Computed values

Boltzmann equation in r2SCAN run on monoclinic Cd₂HgS₃ (space group #9) finished: highest-to-lowest directional ratio of lattice thermal conductivity κ_l at 300 K obtained by solving the BTE with r2SCAN force constants = 1.25, lowest directional κ_L at 300 K (r2SCAN, phonon BTE) = 1.05 W/mK, mean relative phonon linewidth at 300 K (r2SCAN) = 3.0 %, orientation-averaged phonon thermal conductivity at 300 K from r²SCAN Boltzmann transport calculations = 1.20 W/mK
Boltzmann equation in r2SCAN run on tetragonal GaInCu₂Te₄ (space group #82) finished: highest-to-lowest directional ratio of lattice thermal conductivity κ_l at 300 K obtained by solving the BTE with r2SCAN force constants = 1.03, lowest directional κ_L at 300 K (r2SCAN, phonon BTE) = 7.68 W/mK, mean relative phonon linewidth at 300 K (r2SCAN) = 1.2 %, orientation-averaged phonon thermal conductivity at 300 K from r²SCAN Boltzmann transport calculations = 7.85 W/mK
Boltzmann equation in r2SCAN run on trigonal Al₂Ti₄CO (space group #164) (remark: without scattering by electrons; metallic, and in good metals electrons carry most of the heat; the lattice part leaves out scattering by electrons, so may be too high) finished: highest-to-lowest directional ratio of lattice thermal conductivity κ_l at 300 K obtained by solving the BTE with r2SCAN force constants = 2.30, lowest directional κ_L at 300 K (r2SCAN, phonon BTE) = 12.28 W/mK, orientation-averaged phonon thermal conductivity at 300 K from r²SCAN Boltzmann transport calculations = 22.91 W/mK
Boltzmann equation in r2SCAN run on Cr4GeS8 (space group F-43m) (remark: without scattering by spins) finished: highest-to-lowest directional ratio of lattice thermal conductivity κ_l at 300 K obtained by solving the BTE with r2SCAN force constants = 1.00, lowest directional κ_L at 300 K (r2SCAN, phonon BTE) = 13.21 W/mK, average κ_L (r2SCAN, 300 K) = 13.21 W/mK
Boltzmann equation in r2SCAN run on monoclinic InCdAgPo₃ (space group #8) (remark: without scattering by electrons; metallic, and in good metals electrons carry most of the heat; the lattice part leaves out scattering by electrons, so may be too high) finished: highest-to-lowest directional ratio of lattice thermal conductivity κ_l at 300 K obtained by solving the BTE with r2SCAN force constants = 1.23, lowest directional κ_L at 300 K (r2SCAN, phonon BTE) = 0.70 W/mK, average κ_L (r2SCAN, 300 K) = 0.77 W/mK
Boltzmann equation in r2SCAN run on beta-Li2TiO3 (space group C2/c) finished: highest-to-lowest directional ratio of lattice thermal conductivity κ_l at 300 K obtained by solving the BTE with r2SCAN force constants = 1.51, lowest directional κ_L at 300 K (r2SCAN, phonon BTE) = 2.30 W/mK, mean relative spectral width of the phonon modes at 300 K from Boltzmann transport theory at the r²SCAN level = 7.18 %, average κ_L (r2SCAN, 300 K) = 2.98 W/mK; vs measured: thermal conductivity 3 W/(m K) (polycrystal, 300 K, laser flash diffusivity and heat capacity)
Boltzmann equation in r2SCAN run on monoclinic Ga₂Y₄O (space group #11) (remark: without scattering by electrons or spins; metallic, and in good metals electrons carry most of the heat; the lattice part leaves out scattering by electrons, so may be too high) finished: highest-to-lowest directional ratio of lattice thermal conductivity κ_l at 300 K obtained by solving the BTE with r2SCAN force constants = 1.54, lowest directional κ_L at 300 K (r2SCAN, phonon BTE) = 2.22 W/mK, orientation-averaged phonon thermal conductivity at 300 K from r²SCAN Boltzmann transport calculations = 2.70 W/mK
Boltzmann equation in r2SCAN run on tetragonal InZn₂AgPo₄ (space group #121) (remark: without scattering by electrons) finished: highest-to-lowest directional ratio of lattice thermal conductivity κ_l at 300 K obtained by solving the BTE with r2SCAN force constants = 1.18, lowest directional κ_L at 300 K (r2SCAN, phonon BTE) = 1.76 W/mK, average κ_L (r2SCAN, 300 K) = 1.97 W/mK
Boltzmann equation in r2SCAN+rVV10 run on Cu2HgSnSe3S (space group Cm) (remark: without scattering by electrons) finished: highest-to-lowest directional ratio of lattice thermal conductivity κ_l at 300 K obtained by solving the BTE with r2SCAN force constants = 1.31, lowest directional κ_L at 300 K (r2SCAN, phonon BTE) = 1.26 W/mK, orientation-averaged phonon thermal conductivity at 300 K from r²SCAN Boltzmann transport calculations = 1.49 W/mK
Boltzmann equation in r2SCAN run on cubic BiIn₈As₇ (space group #216) (remark: without scattering by electrons; metallic, and in good metals electrons carry most of the heat; the lattice part leaves out scattering by electrons, so may be too high) finished: highest-to-lowest directional ratio of lattice thermal conductivity κ_l at 300 K obtained by solving the BTE with r2SCAN force constants = 1.00, lowest directional κ_L at 300 K (r2SCAN, phonon BTE) = 8.74 W/mK, orientation-averaged phonon thermal conductivity at 300 K from r²SCAN Boltzmann transport calculations = 8.74 W/mK
Boltzmann equation in r2SCAN run on rhombohedral FeBiO₃ (space group #161) (remark: without scattering by spins) finished: highest-to-lowest directional ratio of lattice thermal conductivity κ_l at 300 K obtained by solving the BTE with r2SCAN force constants = 1.04, lowest directional κ_L at 300 K (r2SCAN, phonon BTE) = 3.40 W/mK, average κ_L (r2SCAN, 300 K) = 3.5 W/mK; vs measured: thermal conductivity 2.17 W/(m K) (295 K, optothermal Raman thermometry)
Boltzmann equation in r2SCAN run on orthorhombic Mg₂TiO₅B (space group #55) (remark: without scattering by spins) finished: highest-to-lowest directional ratio of lattice thermal conductivity κ_l at 300 K obtained by solving the BTE with r2SCAN force constants = 2.77, lowest directional κ_L at 300 K (r2SCAN) = 8.46 W/mK, orientation-averaged phonon thermal conductivity at 300 K from r²SCAN Boltzmann transport calculations = 13.87 W/mK
Boltzmann equation in r2SCAN run on monoclinic InHg₂CuSe₄ (space group #8) (remark: without scattering by electrons) finished: highest-to-lowest directional ratio of lattice thermal conductivity κ_l at 300 K obtained by solving the BTE with r2SCAN force constants = 1.31, lowest directional κ_L at 300 K (r2SCAN, phonon BTE) = 0.62 W/mK, orientation-averaged phonon thermal conductivity at 300 K from r²SCAN Boltzmann transport calculations = 0.70 W/mK
Boltzmann equation in r2SCAN+rVV10 run on Sc2GaP (space group Cmcm) (remark: without scattering by electrons; metallic, and in good metals electrons carry most of the heat; the lattice part leaves out scattering by electrons, so may be too high) finished: highest-to-lowest directional ratio of lattice thermal conductivity κ_l at 300 K obtained by solving the BTE with r2SCAN force constants = 3.32, lowest directional κ_L at 300 K (r2SCAN, phonon BTE) = 5.10 W/mK, orientation-averaged phonon thermal conductivity at 300 K from r²SCAN Boltzmann transport calculations = 12.16 W/mK, direction-averaged lattice thermal conductivity κ_L for 20 nm grains at 300 K from dispersion-corrected r2SCAN = 5.02 W/mK
Boltzmann equation in r2SCAN+rVV10 run on stannite HgCu₂GeTe₄ (space group #121) (remark: without scattering by electrons) finished: highest-to-lowest directional ratio of lattice thermal conductivity κ_l at 300 K obtained by solving the BTE with r2SCAN force constants = 1.30, lowest directional κ_L at 300 K (r2SCAN, phonon BTE) = 2.23 W/mK, orientation-averaged phonon thermal conductivity at 300 K from r²SCAN Boltzmann transport calculations = 2.67 W/mK
Boltzmann equation in r2SCAN+rVV10 run on In7AlP8 (space group F-43m) finished: highest-to-lowest directional ratio of lattice thermal conductivity κ_l at 300 K obtained by solving the BTE with r2SCAN force constants = 1.00, lowest directional κ_L at 300 K (r2SCAN, phonon BTE) = 35.25 W/mK, mean relative spectral width of the phonon modes at 300 K from Boltzmann transport theory at the r²SCAN level = 0.40 %, orientation-averaged phonon thermal conductivity at 300 K from r²SCAN Boltzmann transport calculations = 35.25 W/mK
Boltzmann equation in r2SCAN run on AlGdO₃ perovskite (space group #62) (remark: without scattering by spins) finished: highest-to-lowest directional ratio of lattice thermal conductivity κ_l at 300 K obtained by solving the BTE with r2SCAN force constants = 1.30, lowest directional κ_L at 300 K (r2SCAN, phonon BTE) = 8.60 W/mK, orientation-averaged phonon thermal conductivity at 300 K from r²SCAN Boltzmann transport calculations = 9.91 W/mK, r²SCAN κ_l,avg at T = 300 K and grain size d = 20 nm = 3.79 W/mK
Boltzmann equation in r2SCAN+rVV10 run on Cd4BeSe5 (space group I-4) finished: highest-to-lowest directional ratio of lattice thermal conductivity κ_l at 300 K obtained by solving the BTE with r2SCAN force constants = 1.24, lowest directional κ_L at 300 K (r2SCAN, phonon BTE) = 3.33 W/mK, mean phonon Γ/ω (r2SCAN+vdW, 300 K) = 1.4 %, orientation-averaged phonon thermal conductivity at 300 K from r²SCAN Boltzmann transport calculations = 3.87 W/mK
Boltzmann equation in r2SCAN+rVV10 run on monoclinic ZnMg₂Te₃ (space group #9) finished: highest-to-lowest directional ratio of lattice thermal conductivity κ_l at 300 K obtained by solving the BTE with r2SCAN force constants = 1.14, minimum over directions of the lattice thermal conductivity (LTC) at 300 K using r²SCAN with a dispersion correction = 9.39 W/mK, mean relative spectral width of the phonon modes at 300 K from Boltzmann transport theory at the r²SCAN level = 0.94 %, orientation-averaged phonon thermal conductivity at 300 K from r²SCAN Boltzmann transport calculations = 9.97 W/mK
Boltzmann equation in r2SCAN+rVV10 run on rhombohedral InSbTe₂ (space group #160) (remark: without scattering by electrons) finished: highest-to-lowest directional ratio of lattice thermal conductivity κ_l at 300 K obtained by solving the BTE with r2SCAN force constants = 1.99, lowest directional κ_L at 300 K (r2SCAN, phonon BTE) = 0.39 W/mK, r²SCAN+rVV10 κ_l,avg at T = 300 K = 0.60 W/mK
Boltzmann equation in r2SCAN+rVV10 run on monoclinic Cd₂Mg₂TeSe₃ (space group #5) finished: highest-to-lowest directional ratio of lattice thermal conductivity κ_l at 300 K obtained by solving the BTE with r2SCAN force constants = 1.10, lowest directional κ_L at 300 K (r2SCAN, phonon BTE) = 4.20 W/mK, mean phonon Γ/ω (r2SCAN+vdW, 300 K) = 1.4 %, orientation-averaged phonon thermal conductivity at 300 K from r²SCAN Boltzmann transport calculations = 4.39 W/mK
Boltzmann equation in r2SCAN run on trigonal VMg₂O₃ (space group #164) (remark: without scattering by spins) finished: highest-to-lowest directional ratio of lattice thermal conductivity κ_l at 300 K obtained by solving the BTE with r2SCAN force constants = 1.32, lowest directional κ_L at 300 K (r2SCAN, phonon BTE) = 25.15 W/mK, orientation-averaged phonon thermal conductivity at 300 K from r²SCAN Boltzmann transport calculations = 30.51 W/mK
Boltzmann equation in r2SCAN run on rhombohedral Cr₃InMn₂Se₈ (space group #166) (remark: without scattering by spins) finished: highest-to-lowest directional ratio of lattice thermal conductivity κ_l at 300 K obtained by solving the BTE with r2SCAN force constants = 1.00, lowest directional κ_L at 300 K (r2SCAN, phonon BTE) = 6.64 W/mK, orientation-averaged phonon thermal conductivity at 300 K from r²SCAN Boltzmann transport calculations = 6.66 W/mK
Boltzmann equation in r2SCAN+rVV10 run on GaGe2Sb (space group I-42d) (remark: without scattering by electrons) finished: highest-to-lowest directional ratio of lattice thermal conductivity κ_l at 300 K obtained by solving the BTE with r2SCAN force constants = 1.05, lowest directional κ_L at 300 K (r2SCAN, phonon BTE) = 20.43 W/mK, r²SCAN+rVV10 κ_l,avg at T = 300 K = 21.2 W/mK
Boltzmann equation in r2SCAN+rVV10 run on chalcopyrite CuGaTe2 (space group I-42d) finished: highest-to-lowest directional ratio of lattice thermal conductivity κ_l at 300 K obtained by solving the BTE with r2SCAN force constants = 1.00, lowest directional κ_L at 300 K (r2SCAN, phonon BTE) = 13.12 W/mK, mean phonon Γ/ω (r2SCAN+vdW, 300 K) = 1.0 %, orientation-averaged phonon thermal conductivity at 300 K from r²SCAN Boltzmann transport calculations = 13.12 W/mK; vs measured: thermal conductivity 7.4 W/(m K) (300 K)
Boltzmann equation in r2SCAN run on cubic Bi₄Pt₃Ce₃ (space group #220) (remark: without scattering by electrons or spins; metallic, and in good metals electrons carry most of the heat; the lattice part leaves out scattering by electrons, so may be too high) finished: highest-to-lowest directional ratio of lattice thermal conductivity κ_l at 300 K obtained by solving the BTE with r2SCAN force constants = 1.00, lowest directional κ_L at 300 K (r2SCAN, phonon BTE) = 1.06 W/mK, average κ_L (r2SCAN, 300 K) = 1.06 W/mK
Boltzmann equation in r2SCAN run on Mn3FeS6 (space group R-3) (remark: without scattering by electrons or spins; metallic, and in good metals electrons carry most of the heat; the lattice part leaves out scattering by electrons, so may be too high) finished: highest-to-lowest directional ratio of lattice thermal conductivity κ_l at 300 K obtained by solving the BTE with r2SCAN force constants = 1.45, lowest directional κ_L at 300 K (r2SCAN, phonon BTE) = 1.63 W/mK, average κ_L (r2SCAN, 300 K) = 2.12 W/mK
Boltzmann equation in r2SCAN+rVV10 run on tetragonal AlInZnS₄ (space group #82) finished: highest-to-lowest directional ratio of lattice thermal conductivity κ_l at 300 K obtained by solving the BTE with r2SCAN force constants = 1.13, lowest directional κ_L at 300 K (r2SCAN, phonon BTE) = 9.23 W/mK, mean phonon Γ/ω (r2SCAN+vdW, 300 K) = 1.2 %, orientation-averaged phonon thermal conductivity at 300 K from r²SCAN Boltzmann transport calculations = 9.63 W/mK
Boltzmann equation in r2SCAN+rVV10 run on AlSb (space group F-43m) finished: highest-to-lowest directional ratio of lattice thermal conductivity κ_l at 300 K obtained by solving the BTE with r2SCAN force constants = 1.00, lowest directional κ_L at 300 K (r2SCAN, phonon BTE) = 56.30 W/mK, mean phonon Γ/ω (r2SCAN+vdW, 300 K) = 0.2 %, orientation-averaged phonon thermal conductivity at 300 K from r²SCAN Boltzmann transport calculations = 56.30 W/mK; vs measured: thermal conductivity 0.57 W/(cm K) (cubic, 300 K)
Boltzmann equation in r2SCAN run on rhombohedral Sc₇NiBr₁₂ (space group #148) (remark: without scattering by spins) finished: highest-to-lowest directional ratio of lattice thermal conductivity κ_l at 300 K obtained by solving the BTE with r2SCAN force constants = 1.31, lowest directional κ_L at 300 K (r2SCAN, phonon BTE) = 1.05 W/mK, average κ_L (r2SCAN, 300 K) = 1.15 W/mK
Boltzmann equation in r2SCAN+rVV10 run on orthorhombic ZnCd₂Se₃ (space group #44) finished: highest-to-lowest directional ratio of lattice thermal conductivity κ_l at 300 K obtained by solving the BTE with r2SCAN force constants = 1.17, lowest directional κ_L at 300 K (r2SCAN, phonon BTE) = 4.71 W/mK, mean phonon Γ/ω (r2SCAN+vdW, 300 K) = 2.3 %, orientation-averaged phonon thermal conductivity at 300 K from r²SCAN Boltzmann transport calculations = 5.08 W/mK; vs measured: ZnCd2Se3 (alloy, P63mc): thermal conductivity 2.449 W/(m K) (295 K, photopyroelectric diffusivity and effusivity)
Boltzmann equation in r2SCAN run on tetragonal Os₄ThB₄ (space group #86) (remark: without scattering by electrons; metallic, and in good metals electrons carry most of the heat; the lattice part leaves out scattering by electrons, so may be too high) finished: highest-to-lowest directional ratio of lattice thermal conductivity κ_l at 300 K obtained by solving the BTE with r2SCAN force constants = 1.94, lowest directional κ_L at 300 K (r2SCAN, phonon BTE) = 10.73 W/mK, average κ_L (r2SCAN, 300 K) = 14.1 W/mK